Computed values

With HSE12s, we obtain for Sn at the Sb position (SnSb) (site 2 of 3) in La₂AuSb₄ (P4̄m2) (25% Sn doping) a DOS within ~0.4 eV of EF of 0.432 states/eV per atom.
With r²SCAN+SOC, we obtain for the (010) facet of HfTiSi (Pnma) (film thickness 7.3 Å) (remark: doubtful: it includes the strain energy of another functional's geometry) a surface energy per unit area of 2.30 J/m^2.
Calculations on the (100) facet of TiPdAu₂ (Pmmn) (film thickness 9.4 Å) with PBEsol yield a work function Φ of 4.93 eV.
Calculations on Zn at the Rh position (ZnRh) in MnFeRh₄Al₂ (P4/mmm) (sublattice concentration 1/16) with r2SCAN yield a ΔE_sub of 1.64 eV.
Calculations on the (100) facet of AgCuIn₂Se₄ (I4̄2m) (film thickness 14.8 Å) with r²SCAN+D3(BJ) yield a CBM depth below vacuum of 5.33 eV.
Calculations on the (110) surface of Hf5MoFe4 (P4/mmm) (6.6 Å film) with PET-OMat-S (machine-learned potential) yield a surface energy per unit area of 2.11 J/m^2.
With HSE06, we obtain for the (010) facet of HgSbTeI (Cm) (film thickness 10.6 Å) a CBM depth below vacuum of 3.85 eV.
Calculations on Fe₆GeGa (P6̄m2) with r2SCAN yield a DOS within ~0.4 eV of EF of 0.546 states/eV per atom, a near-EF spin polarization of -29.11 % and a largest atomic spin magnetic moment of 2.487 μ_B.
With BEEF-vdW, we obtain for the (110) surface of Gd2AgZn (P4/mmm) (7.6 Å film) a DOS within ~0.2 eV of EF of 1.643 states/eV per atom, a near-EF spin polarization of -31.50 % and a largest atomic spin magnetic moment of 6.833 μ_B.
Calculations on Zn at the Ni position (ZnNi) in MoPtNi₄ (F4̄3m) (sublattice concentration 1/16) with PBEsol yield a DOS within ~0.4 eV of EF of 0.999 states/eV per atom.
With SOGGA, we obtain for the (11-20) surface of Y2SnC (R-3m) (5.4 Å film) (remark: doubtful: it includes the strain energy of another functional's geometry) a surface energy per unit area of 1.45 J/m^2.
Calculations on VOF (Pnma) with LDA yield a largest atomic spin magnetic moment of 1.896 μ_B.
Calculations on Ti₂CoIn (C2/m) with PET-OMat-S (machine-learned potential) yield a lowest zone-center optical phonon frequency (negative if imaginary) of 64.07 cm⁻¹.
Calculations on the (112̄0) facet of ScAlN₂ (P3m1) (film thickness 8.3 Å) with SCAN yield a CBM depth below vacuum of 1.94 eV.
With r2SCAN, we obtain for the (010) facet of ZnMoO₄ (P2₁/c) (film thickness 10.2 Å) an ionization potential of 7.94 eV.
With PET-MAD-S 1.6 (machine-learned potential), we obtain for a neutral C monovacancy (VC) in TaC (I4/mmm) (in-plane strain: -1.6% biaxial, plane: (001), cell size: 32 atoms, μ_C at the C-rich limit) an E_f of 0.50 eV.
Calculations on the (101) facet of Rb₂PdI₆ (I4/m) (film thickness 6.3 Å) with mTASK yield an ionization potential of 5.85 eV.
With LDA (VWN), we obtain for an ultrathin sheet of Mg₂NiBr₆ (C2/m) (2-layer slab) a total magnetic moment per atom of 0.22 μ_B/atom.
Calculations on HfZrAuAg (P4mm) with PBEsol yield a bulk modulus of 139 GPa.
With r²SCAN+D3(BJ), we obtain for SrCaI₄ (P2/m) a unit-cell edge length a of 7.008 Å, a unit-cell edge length b of 4.605 Å and a lattice parameter c of 8.018 Å.
With PBEsol+DMFT, we obtain for the (110) facet of HfTiTe₄ (Imma) (film thickness 5.5 Å) a largest lasting magnetic moment of any d shell in the paramagnetic regime of 0.056 μ_B and a max. d-shell μ_inst of 1.533 μ_B.
Calculations on Ti at the Mo position (TiMo) in wolframite-type NiMoO₄ (P2/c) (sublattice concentration 1/8) with r2SCAN (remark: not the ground state) yield a ΔE_sub of -0.27 eV.
Calculations on an ultrathin sheet of Al₂Te₅ (C2/m) (3-layer slab) with r²SCAN+D3(BJ) yield a CBM depth below vacuum of 3.69 eV.
Calculations on Fe substituting for Sn in fluorite-type PtSn2 (Fm-3m) (1 in 16) with LDA (remark: doubtful: it includes the strain energy of another functional's geometry) yield a ΔE_sub of 1.54 eV.
Calculations on La₅Ag₄Al (P4/mmm) with PBEsol yield a lowest zone-center optical phonon frequency (negative if imaginary) of 32.50 cm⁻¹.
With r2SCAN, we obtain for Mn at the Ir position (MnIr) (next to 6 Cu and 6 Ir) in Ir₃Cu₂ (R3̄m) (sublattice concentration 1/21) a DOS within ~0.4 eV of EF of 0.784 states/eV per atom, a near-EF spin polarization of -1.53 %, a net spin magnetic moment per cell of 5.463 μ_B and a largest atomic spin magnetic moment of 3.904 μ_B.
With HSE12s, we obtain for a neutral Fe-on-Al antisite (FeAl) (site 3 of 3) in FeIr₄Al₃ (P4/mmm) (32-atom supercell) a DOS within ~0.4 eV of EF of 0.200 states/eV per atom, a near-EF spin polarization of 41.95 %, a net spin magnetic moment per cell of 25 μ_B and a largest atomic spin magnetic moment of 3.883 μ_B.
With TM, we obtain for a neutral Li-on-Mo antisite (LiMo) in layered LiMoO₂ (R3̄m) (28-atom supercell) a DOS within ~0.4 eV of EF of 0.210 states/eV per atom.
With HSE06, we obtain for W at the Pd position (WPd) in MoSi2-type Ti₂Pd (11.1% W doping) a DOS within ~0.4 eV of EF of 0.518 states/eV per atom.
Calculations on HfNi₂Cu (I4/mmm) with PET-OMat-S (machine-learned potential) yield an E_form of -0.37 eV/atom.
With HSE06, we obtain for the (010) facet of CdSnO₃ (P2₁/m) (film thickness 6.5 Å) a theoretical minimum direct energy gap of 2.588 eV. In the lab, bulk CdSnO3 (Pnma) shows a band gap of 3.0 eV (powder).
With TM, we obtain for the (100) facet of Ba₂PtPd (P2₁/m) (film thickness 17.1 Å) a work function Φ of 2.67 eV.